DFT results

Q: What does DFT (PBE) give for As substituting for Si (site 1 of 4) in Hf2ZrTiSi4 (Pm) (1 in 16)?
A: The lattice constant a is 5.224 Å, the lattice constant b is 3.768 Å, the lattice constant c is 6.853 Å, the mean distance from the doped site to its 9 nearest neighbours is 2.715 Å and the change in volume per atom is 0.403 %.

Q: What does DFT (PBE) give for S substituting for N (next to 6 Mo) in TiMo3N4 (P-6m2) (under +1.5% of biaxial strain in the (0001) plane, 1 in 16)?
A: The lattice constant a is 2.899 Å, the lattice constant c is 11.40 Å, the mean distance from the doped site to its 6 nearest neighbours is 2.338 Å and the change in volume per atom is 1.358 %.

Q: What does PBE+D3(BJ) give for a vanadium-for-tantalum substitution in trigonal TaWS₃Se (P3m1, #156) (1 in 4)?
A: The lattice constant a is 3.243 Å, the lattice constant c is 12.13 Å, the mean distance from the doped site to its 6 nearest neighbours is 2.390 Å and the change in volume per atom is -1.332 %.

Task: estimate the DFT (PBE) result for tetragonal Sc₃In₂N₅ (I4/mmm, #139).
Answer: lattice constant a 3.244 Å, lattice constant c 23.15 Å, density 5.924 g/cm³, mean distance to the nearest neighbour 2.260 Å and shortest distance between two atoms 2.209 Å

Task: estimate the DFT (PBEsol) result for an antimony-for-germanium substitution (Sb_Ge) (next to 3 Ge and 1 Si) in monoclinic Ge₂Si (C2/m, #12) (under +0.5% of biaxial strain in the (001) plane ({311} on the underlying cubic axes), 1 in 24).
Answer: lattice constant a 13.24 Å, lattice constant b 3.986 Å, lattice constant c 5.634 Å, mean distance from the doped site to its 4 nearest neighbours 2.625 Å and change in volume per atom 1.214 %

Task: estimate the DFT (PBEsol) result for a zinc-for-mercury substitution (Zn_Hg) (site 2 of 2) in trigonal Cd₂HgS₃ (P3m1, #156) (1 in 6).
Answer: lattice constant a 4.119 Å, lattice constant c 20.14 Å, mean distance from the doped site to its 4 nearest neighbours 2.350 Å and change in volume per atom -1.567 %

Q: What does DFT (PBEsol) give for a titanium-for-bismuth substitution (Ti_Bi) (site 2 of 2) in a sheet of GeBi₂Te₄ (1 in 8)?
A: The lattice constant a is 4.232 Å, the height between the outermost atoms is 11.14 Å, the mean distance from the doped site to its 6 nearest neighbours is 2.821 Å and the change in area per atom is -1.130 %.

Task: estimate the DFT (PBE) result for monoclinic GaAl₅P₆ (Cm, #8).
Answer: lattice constant a 14.43 Å, lattice constant b 3.887 Å and lattice constant c 9.274 Å

Task: estimate the DFT (r2SCAN) result for β-gallium sesquioxide (C2/m, #12).
Answer: lattice constant a 12.26 Å, lattice constant b 3.039 Å, lattice constant c 5.808 Å, density 5.926 g/cm³, mean distance to the nearest neighbour 1.862 Å and β of the conventional cell 103.8 °
Measurements on Ga2O3 (C2/m) find a = 12.226, b = 3.039, c = 5.808 Å (295 K, powder X-ray diffraction, on the paper's own axes) and a density of 5.88 g/cm³ (β, X-ray density).

Q: What does DFT (PBEsol) give for tetragonal NiCuAl₂ (P4/mmm, #123)?
A: The lattice constant a is 2.896 Å, the lattice constant c is 5.853 Å, the density is 5.961 g/cm³, the mean distance to the nearest neighbour is 2.499 Å and the shortest distance between two atoms is 2.481 Å.

Q: What does PBE+D3(BJ) give for Al substituting for Sn in SnReS3Se (P3m1) (1 in 4)?
A: The lattice constant a is 3.410 Å, the lattice constant c is 11.82 Å, the mean distance from the doped site to its 6 nearest neighbours is 2.506 Å and the change in volume per atom is -2.118 %.

Q: What does DFT (PBE) give for a phosphorus-for-oxygen substitution (P_O) (next to 1 Ta) in monoclinic YScTa₂O₈ (P2, #3) (1 in 16)?
A: The lattice constant a is 5.138 Å, the lattice constant b is 5.814 Å, the lattice constant c is 5.219 Å, the mean distance from the doped site to its nearest neighbour is 2.455 Å and the change in volume per atom is 3.390 %.